Calculated properties

iridium nickel germanide (Ir<sub>2</sub>NiGe<sub>4</sub>), (001) surface slab, film thickness ~11 Å, plane indexed on the ordered lattice, Co replacing the outermost Ir atoms | LDA | electron work function 4.81 eV
hexagonal sodium silver gold telluride (Na<sub>2</sub>AgAuTe<sub>2</sub>) (space group P-6m2, no. 187), (11-20) surface plane, 4.7 Å thick layer | HSE06 | calculated E<sub>g</sub> (direct) 2.310 eV
rhombohedral barium bismuth oxide (BaBiO<sub>3</sub>) (space group R3, no. 146), selenium incorporated on the bismuth sublattice (site 2 of 2), substitution level 1/8 | HSE06 | average of the 6 shortest interatomic distances from the doping site 2.313 Å | ΔV<sub>atom</sub>/V<sub>atom</sub> 3.998 %
cubic thallium vanadium fluoride (Tl<sub>2</sub>VF<sub>6</sub>) (space group Fm-3m, no. 225) | r2SCAN | ΔH<sub>f</sub> -2.66 eV/atom
(10-10)-oriented hexagonal Sc-Rh-In compound Sc<sub>3</sub>Rh<sub>2</sub>In<sub>3</sub> surface (space group P-62m, no. 189), 19.2 Å thick layer | r2SCAN+SOC | electron work function 3.48 eV
orthorhombic CsLi<sub>2</sub>H<sub>6</sub>N<sub>3</sub> (space group Cmcm, no. 63), germanium incorporated on the nitrogen sublattice (5-fold site), substitution level 1/12 | PBEsol | substitution energy 2.44 eV
monoclinic scandium zinc tin nitride (Sc<sub>2</sub>ZnSnN<sub>4</sub>) (space group Pm, no. 6), cadmium incorporated on the zinc sublattice, substitution level 1/4 | r2SCAN | length of lattice vector a 5.371 Å | b lattice parameter 3.481 Å | c-axis length 6.070 Å | average of the 4 shortest interatomic distances from the doping site 2.268 Å | ΔV<sub>atom</sub>/V<sub>atom</sub> 1.754 %
GdVO4 (space group I41/a), (001) surface, 8.5 Å film | r2SCAN | net magnetization 1.17 μ_B/atom
tetragonal magnesium yttrium scandium carbide (MgY<sub>2</sub>ScC) (space group P4/mmm, no. 123), neutral magnesium-on-scandium antisite defect, supercell of 40 atoms | r2SCAN | electronic DOS in a window of about ±0.4 eV centered on the Fermi energy 0.826 states/eV per atom
(11-20)-oriented rhombohedral CuGeAsS surface (space group R3m, no. 160), 9.6 Å thick layer | PBEsol | CBM depth below vacuum 4.81 eV
Yb-Hg compound YbHg<sub>2</sub>, (11-20) surface slab, ca. 10 Å thick, outermost mercury exchanged for gold | PBEsol | average distance from each atom to its closest neighbor 2.881 Å | thickness between the outermost atoms 7.159 Å | substituent–host nearest-neighbor distance in the film 2.791 Å
(110)-oriented tetragonal Ca-Mg-Y compound CaMg<sub>2</sub>Y<sub>3</sub> surface (space group P4/mmm, no. 123), 5.3 Å thick layer | r2SCAN | calculated energy gap 0.00 eV
(100)-oriented orthorhombic Sr-La compound SrLa<sub>7</sub> surface (space group Immm, no. 71), 7.4 Å thick layer | r2SCAN (remark: doubtful) | electronic DOS in a window of about ±0.2 eV centered on the Fermi energy 1.436 states/eV per atom
Pd3Ni (space group P63/mmc), (0001) surface, 6.6 Å film | PBEsol | electronic DOS in a window of about ±0.2 eV centered on the Fermi energy 1.819 states/eV per atom | spin polarization ratio near the Fermi energy -70.18 % | maximum site-projected spin moment 1.035 μB
tetragonal praseodymium ruthenium germanide (PrRuGe) (space group P4/nmm, no. 129) | HSE06 | electronic DOS in a window of about ±0.2 eV centered on the Fermi energy 0.523 states/eV per atom | spin polarization ratio near the Fermi energy -17.76 % | maximum site-projected spin moment 2.128 μB [expt.: ordered moment 2.39 μB (for Pr, neutron diffraction)]
cubic Rb<sub>2</sub>NaAsF<sub>6</sub> (space group Fm-3m, no. 225), neutral sodium-on-rubidium antisite defect, supercell of 40 atoms | sX-LDA | calculated largest spacing between adjacent energy levels near the Fermi level 5.875 eV | calculated HOMO-LUMO gap 5.875 eV
tetragonal ordered BeGe<sub>0.5</sub>Si<sub>0.5</sub>P<sub>2</sub> (space group I-4, no. 82) | r2SCAN | V/N 17.1 A^3/atom
PbGe2Br6, neutral Pb-on-Ge antisite in a sheet, 27-atom cell | LDA | valence band maximum below the vacuum level 6.96 eV
(11-20)-oriented rhombohedral MoGeO<sub>2</sub> surface (space group R-3m, no. 166), 4.2 Å thick layer | r2SCAN+rVV10 | surface energy 1.49 J/m^2
BaSrCuGe (space group R3m), (11-20) surface, 4.3 Å film | r2SCAN | calculated energy gap 0.00 eV
CoTeS (space group P3m1), sheet, 4 layers | rMS-RPBEl (remark: doubtful) | electron work function 4.45 eV
hexagonal tantalum molybdenum nitride (Ta<sub>2</sub>MoN<sub>3</sub>) (space group P-6m2, no. 187), (11-20) surface plane, 4.4 Å thick layer | HSE06 | calculated energy gap 0.00 eV
cubic double perovskite Sr<sub>2</sub>AlTaO<sub>6</sub>, bismuth incorporated on the tantalum sublattice, substitution level 1/4 | DD-RSH-CAM | calculated largest spacing between adjacent energy levels near the Fermi level 5.419 eV | calculated HOMO-LUMO gap 5.419 eV
TaZn2 (space group P63/mmc), Hg substituting for Zn (6-fold site), 1 in 24 | r2SCAN | length of lattice vector a 5.027 Å | c-axis length 8.084 Å | average of the 6 shortest interatomic distances from the doping site 2.600 Å | ΔV<sub>atom</sub>/V<sub>atom</sub> 1.355 %